Simulation summary

rock-salt AgCl in Fm-3m, on the r2SCAN structure by PBEsol (remark: on the structure from r²SCAN, of the electrons alone, at long wavelengths) -> optical refractive index 2.31, double refraction 0.000 [lab value: refractive index = 2]
chalcopyrite CdSiAs2, r2SCAN-optimized structure by r2SCAN with independent particles and G0W0's gap (remark: at long wavelengths) -> optical refractive index 3.25, double refraction 0.0213
holmium orthoferrite (HoFeO3), geometry: r2SCAN+U by HSE06 (remark: on the structure from r²SCAN+U, of the electrons alone, at long wavelengths) -> optical refractive index 2.23, double refraction 0.0554 [lab value: size of the birefringence = 0.042 (orthorhombic perovskite, at 633 nm)]
cristobalite-type BPO4 by LDA (remark: of the electrons alone, at long wavelengths) -> optical refractive index 1.63, double refraction 0.00685 [lab value: refractive index = 1.597 (high-cristobalite type, at 589 nm, mean index), size of the birefringence = 0.0056 (at 589 nm)]
Ba1 O5 Tm2 Zn1 in Pnma by HSEsol (remark: of the electrons alone, at long wavelengths) -> optical refractive index 2.00, double refraction 0.0125
chalcopyrite CdGeP2, r2SCAN-optimized structure by r2SCAN with independent particles and HSE06's gap (remark: at long wavelengths) -> optical refractive index 3.17, double refraction 0.00775 [lab value: refractive index = 3.15 (chalcopyrite, at 10600 nm), size of the birefringence = 0.0551 (at 850 nm, optically positive, prism)]
Ca3ZrSi2O9 in P21/c by PBE0 (remark: of the electrons alone, at long wavelengths) -> optical refractive index 1.72, double refraction 0.0267 [lab value: refractive index = 1.652 (baghdadite, single crystal, at 589 nm, least principal value, natural, about 11% Ti on Zr site)]
cubic SrCl2, r2SCAN+rVV10 optimized structure by PBEsol (remark: on the structure from r²SCAN+rVV10, of the electrons alone, at long wavelengths) -> optical refractive index 1.73, double refraction 0.000 [lab value: refractive index = 1.65 (at 589 nm)]
Ba1 O12 Sm2 Ti4 in Pm by revPBE (remark: of the electrons alone, at long wavelengths) -> optical refractive index 2.38, double refraction 0.103
calcite CaCO3 by RPBE (remark: of the electrons alone, at long wavelengths) -> optical refractive index 1.63, double refraction 0.181 [lab value: refractive index = 1.58 (powder, pigment average, visible), size of the birefringence = 0.172 (chalk pigment)]
rock salt NiO by HSEsol (remark: of the electrons alone, at long wavelengths) -> optical refractive index 2.30, double refraction 0.000 [lab value: refractive index = 2.33 (298 K, in the visible), size of the birefringence = 0.003 (at 590 nm, thin layer, single antiferromagnetic domain below Néel temperature, optic axis [111], approximate)]
CdCl2-type NiI2 in R-3m by PBE+D3 (remark: of the electrons alone, at long wavelengths) -> optical refractive index 3.64, double refraction 0.146